First-principles data

CoNiAl$_{2}$ (P4/mmm) by DFT (PBE) → lattice constant a 2.898 Å, lattice constant c 5.690 Å, density 5.961 g/cm³, mean distance to the nearest neighbour 2.488 Å
Sn$_{2}$TiSiO$_{8}$ (Cmm2) by DFT (PBEsol) → formation energy -2.3 eV per atom
Hf5SiN8 (R-3m) by DFT (r2SCAN) (remark: doubtful) → hole mass (harmonic mean over directions) 0.629 m_e
W$_{2}$TeO$_{9}$ (Cm) by DFT (LDA) (remark: doubtful: it includes the strain energy of another functional's geometry) → energy relative to the Cmmm order -13.73 meV/atom
TaNbN (P31m) by SCAN → density of states within about 0.2 eV of the Fermi level 0.345 states/eV per atom
NaMn$_{2}$InTe$_{4}$ (I-42m), +4.5% [110] uniaxial strain by DFT (PBE) → volume 35 Å³ per atom
InTe (R3m) by DFT (LDA) (remark: doubtful: it includes the strain energy of another functional's geometry) → energy relative to the P-6m2 structure -0.87 meV/atom
GeSi$_{2}$ (P-3m1), -2.4% biaxial strain parallel to (0001) by DFT (PBE) (remark: doubtful: the gap is so narrow that the bands may be crossed or inverted) → theoretical band gap 0.1 eV
ordered In$_{0.5}$Al$_{1.5}$O$_{3}$ (R3) by PBEsol+D3(BJ) → mean electron effective mass 0.37 electron masses
L12 Ni$_{3}$Si, +2.4% biaxial strain parallel to (111) by DFT (PBEsol) (remark: doubtful) → density of states within about 0.2 eV of the Fermi level 0.468 states/eV per atom
Ga$_{2}$B$_{2}$N$_{3}$P (P3m1) by r2SCAN+rVV10 → density of states within about 0.2 eV of the Fermi level 0.211 states/eV per atom
MnFe$_{2}$Co (P-6m2) by revTPSS (remark: doubtful) → net magnetic moment 0.7 μB per atom
GaS, 2D slab, +3.6% equibiaxial in-plane strain by DFT (PBE) → energy relative to the unstrained cell 19.89 meV/atom, mean in-plane stress, positive in tension 2.982 N/m
FePtNi (P3m1) by DFT (r2SCAN) → density of states within about 0.2 eV of the Fermi level 0.800 states/eV per atom, mean Fermi velocity 4.245 10⁵ m/s, spin polarisation near the Fermi level -59.85 %, largest spin moment on one atom 3.112 μB
TiO$_{2}$ (P3$_{1}$21), +1.6% [1-100] uniaxial strain by DFT (PBEsol) → mean transverse strain -0.599 %
MnP-type PtSi by DFT (PBEsol) → formation energy -0.7 eV per atom [expt.: formation enthalpy = -120 kJ/mol (298.15 K)]
WP2 (C2/m), -1.5% biaxial strain in the (001) plane by DFT (PBE) → volume 15 Å³ per atom [expt.: unstrained WP2 (C2/m): volume = 14.60 Å³/atom (diffraction)]
MnCoNi$_{6}$ (C2/m), -0.5% biaxial strain parallel to (001) by DFT (PBEsol) → density of states within about 0.2 eV of the Fermi level 1.328 states/eV per atom, spin polarisation near the Fermi level -62.14 %, largest spin moment on one atom 3.086 μB
3R-MoSSe (R3m), -3% biaxial (0001) strain at constant perpendicular cell length by GFN1-xTB (tight binding) (remark: doubtful: it relaxed to a cell whose proportions differ from the given one's by over 8%; without LO-TO splitting) → highest zone-center phonon frequency 377 cm⁻¹ [expt.: MoSSe (Janus 2H-type monolayer, P3m1): highest zone-centre phonon = 444 cm⁻¹ (monolayer, 10 K, Raman)]
brownmillerite-type Ca$_{2}$CoAlO$_{5}$ by PBE+U → volume 12 Å³ per atom
GaAl$_{2}$BAs$_{4}$ (P3m1) by SevenNet-0 (machine-learned potential) → lowest optical phonon at the zone centre (negative if imaginary) 51.12 cm⁻¹
ZnBi2TiO6 (R3) by MACE-MPA-0 (machine-learned potential) (remark: without LO-TO splitting) → highest zone-center phonon frequency 643 cm⁻¹
CoNi$_{3}$O$_{4}$ (P2/m), +1.5% [100] uniaxial strain by PET-OMat-S (machine-learned potential) → volume 10 Å³ per atom
MoRh$_{5}$ (Cm) by DFT (PBE) (remark: doubtful: it includes the strain energy of another functional's geometry) → formation energy -0.1 eV per atom